When a dilute Se solute in rock-salt TaC (Fm-3m) is calculated with GGA-PBEsol, the solution energy of Se on the C site is 3.27 eV, the ΔH_sol(Se on C site) at saturation is 4.20 eV and the change in supercell volume on replacing one carbon atom with selenium is 13.6 Å³.
When In2Ge2O7 (P2_1/c) is calculated with r²SCAN, the electronic part of the relative permittivity at the r²SCAN level is 3.64.
When Tb6PdSe5 (C2/m) is calculated with r²SCAN (remark: 4f levels left out), the computed bandgap energy is 0.00 eV.
When PtGeTe (P2_13) is calculated with r2SCAN+rVV10, the calculated density is 10.64 g cm⁻³, the ΔE vs. competing phases is 24 meV per atom and the crystal binding energy relative to isolated atoms is 4.71 eV atom⁻¹.
We ran an optimally tuned hybrid with spin-orbit coupling on wurtzite ZnTe and found that its computed bandgap energy is 2.34 eV. In experiments on ZnTe (P63mc), the band gap is 2.3 eV (nanostructure, micro-photoluminescence of single nanowires at room temperature).
When Ag2MgGeTe4 (I-4) is calculated with HSE, the formation enthalpy is -0.38 eV atom⁻¹.
We ran r²SCAN on the sodium interstitial in MgB7 (Imma) (remark: with one Mg atom pushed out of its site, may include the filling of a band) and found that its insertion voltage for a single Na atom is -3.24 V.
We ran RPBE on the (112) facet of TiW2Re (Immm) and found that its RPBE E_ads(CO, molecular) is -1.82 eV.
We ran r2SCAN+rVV10 on Na3Mg4Sn4 (Immm) (face: (0 0 1)) (remark: with most of the surface rearranged) and found that its area-averaged γ of the equilibrium crystal shape (ECS) is 0.59 J/m², its percentage of total facet area from the dominant form in the equilibrium morphology is 30 %, its flatness of the crystal's equilibrium form is 1.024, its crystal elongation from the Wulff construction is 1.01, its particle sphericity from the Wulff construction is 0.94 and its formation energy of a 5 nm nanoparticle is -0.100 eV atom⁻¹.
When the (110) surface of MnCo5Al4 (P4/mmm) (slab: large) is calculated with learned potential, on a structure that it relaxed and DFT didn't, the E_ads(N) from an ML potential on its own relaxed geometry without DFT relaxation is -1.31 eV, the E_ads(O) from an ML potential on its own relaxed geometry without DFT relaxation is -0.85 eV and the nitrogen adsorption energy minus oxygen adsorption energy from a machine-learning force field (MLFF), on an MLFF-optimised structure not optimised by DFT is -0.45 eV.
We ran r²SCAN on Gd2WO6 (C2/c) (remark: the magnetic order is undecided) and found that its largest site-resolved magnetic moment is 6.85 Bohr magnetons, its saturation magnetic polarisation Js is 0.00 T and its energy advantage of parallel spin alignment over the best alternative arrangement is -2 meV per magnetic atom.
When Cs2SnBi2 (C2/m) is calculated with r2SCAN+rVV10, the net spin moment is 0.00 μB per atom.